Computed values

hafnium titanium germanide (HfTiGe₂) (Cmmm), +1.5% equibiaxial strain in (100) by PW91 → density of states within about 0.2 eV of the Fermi level 0.459 states/eV per atom
antiperovskite Fe₃RhN (Pm3̄m), -0.5% equibiaxial strain in (001) by DFT (r2SCAN) → net moment 1.92 μB per atom [experimental value: unstrained Fe3RhN (Pm-3m): saturation moment per atom 1.66 μB (powder, saturation magnetisation)]
tetramanganese nitride (Pm3̄m) by DFT (r2SCAN) → net moment 2.82 μB per atom [experimental value: saturation moment per atom 0.24 μB (0 K, magnetization)]
W2SeTe3, sheet by DFT-PBEsol → calculated band gap 1.15 eV
Cr6MoO12 (R-3) by PBE+U → volume 10.5 Å³ per atom
Cu2Al2SbPCl2 (C2), +1.6% biaxial strain in the (100) plane by PET-OMat-S (machine-learned potential) → energy relative to the unstrained cell 3.262 meV/atom, mean in-plane stress, positive in tension 1.244 GPa
NbWS2Se2 (P-6m2) by rVV10 → density of states within about 0.2 eV of the Fermi level 0.487 states/eV per atom
indium aluminum oxide (In₃AlO₆) (R3) by DFT-PBE → energy of formation -1.95 eV per atom